According to PBE+D3(BJ), CsCl-type AgLi [Pm-3m] has a K_0 of 54 GPa. According to PET-OMat-S (machine-learned potential), Au3PdSn4 [P2/m] has a K_0 of 71 GPa. According to PBE+D3(BJ), monoclinic ZrS₃ [P2₁/m, monoclinic] (at the lattice parameters of TiS₃) has a K_0 of 90 GPa. According to PET-OMat-S (machine-learned potential), cubic MgPd₂Li [Fm-3m, cubic] has a K_0 of 84 GPa. At the SevenNet-0 (machine-learned potential) level, fcc Ru shows a K_0 of 273 GPa. Measurements on Ru (P63/mmc) find a bulk modulus of 320.8 GPa (298 K, isothermal). According to PBE+D3(BJ), Sb2Te3 [R-3m] has a K_0 of 41 GPa. Measurements on Sb2Te3 (R-3m) find a bulk modulus of 36.1 GPa (alpha, rhombohedral, powder, equation of state from earlier experiments). At the GFN1-xTB (tight binding) level, monoclinic Al₅InP₃As₃ [Cm, monoclinic] shows a K_0 of 65 GPa. According to PET-OMat-S (machine-learned potential), monoclinic CrMoC₂S₂ [P2/m, monoclinic] has a K_0 of 126 GPa. According to MACE-MPA-0 (machine-learned potential), cubic CsSe₂O₆ [Fd-3m, cubic] has a K_0 of 99 GPa. At the GFN1-xTB (tight binding) level, tetragonal ordered PbS₀.₂Te₀.₈ [I4/mmm, tetragonal] shows a K_0 of 93 GPa. At the DFT-PBE level, tetragonal ordered Ba₀.₅Sr₀.₅ZrO₃ [P4/mmm, tetragonal] shows a K_0 of 152 GPa. At the PET-MAD-S 1.6 (machine-learned potential) level, CuAu-type InCuS₂ (under 2 GPa pressure) shows a K_0 of 81 GPa. In experiments on InCuS2 (I-42d) at ambient pressure, the bulk modulus is 75 GPa. At the DFT-r2SCAN level, zinc-blende InSb shows a K_0 of 43 GPa. In the lab, InSb (F-43m) shows a bulk modulus of 46.6 GPa (293 K). According to SevenNet-l3i5 (machine-learned potential), orthorhombic TiSiO₄ [Cmmm, orthorhombic] has a K_0 of 222 GPa. According to PET-OMAD-S (machine-learned potential), Ga2AlSbAs2 [P3m1] has a K_0 of 58 GPa. According to PET-MAD-S 1.6 (machine-learned potential), tetragonal ordered Ge₀.₂₅Sn₀.₇₅ [P-4m2, tetragonal] has a K_0 of 44 GPa. At the WC level, ZnLi [Pm-3m] shows a K_0 of 39 GPa. According to SevenNet-0 (machine-learned potential), monoclinic InAuO₃ [C2/c, monoclinic] has a K_0 of 68 GPa. At the SevenNet-0 (machine-learned potential) level, trigonal ordered Hg₀.₂₅Cd₀.₇₅S₀.₅Se₀.₅ [P3m1, trigonal] shows a K_0 of 46 GPa. At the DFT-PBEsol level, antifluorite K2O [Fm-3m] shows a K_0 of 31 GPa. At the PET-OMat-S (machine-learned potential) level, rhombohedral NiMoV₂Si₂ [R3m, rhombohedral] shows a K_0 of 160 GPa. At the PBE+D3(BJ) level, TaSe2 [P63/mmc] shows a K_0 of 51 GPa. Experimentally, TaSe2 (phase not stated) has a bulk modulus of 44 GPa. According to SevenNet-l3i5 (machine-learned potential), rhombohedral Cu₃TlO₂ [R-3m, rhombohedral] has a K_0 of 53 GPa. At the PET-OMat-S (machine-learned potential) level, tetragonal B₂AlSb₃ [I-4m2, tetragonal] shows a K_0 of 73 GPa. At the MACE-MPA-0 (machine-learned potential) level, TiWCo6 [P4/mmm] shows a K_0 of 220 GPa. At the PET-OMAD-S (machine-learned potential) level, trigonal Sn₂CuAu [P-3m1, trigonal] shows a K_0 of 85 GPa. At the EAM (force field) level, B2 WTa shows a K_0 of 243 GPa. At the SevenNet-l3i5 (machine-learned potential) level, Hf3Zr2N5 [Immm] shows a K_0 of 256 GPa. According to PET-OMat-S (machine-learned potential), monoclinic Sn₄Ag₃Au [C2/m, monoclinic] (remark: doubtful: it relaxed to a cell whose proportions differ from the given one's by over 8%) has a K_0 of 59 GPa. According to DFT-PBEsol, rhombohedral ordered Sc₀.₅In₀.₅N [R-3m, rhombohedral] has a K_0 of 196 GPa. At the PET-OMat-S (machine-learned potential) level, trigonal Sc₃YIn₄N₈ [P3m1, trigonal] shows a K_0 of 120 GPa. According to PET-OMat-S (machine-learned potential), orthorhombic Ag₂AuZn [Pmm2, orthorhombic] has a K_0 of 99 GPa.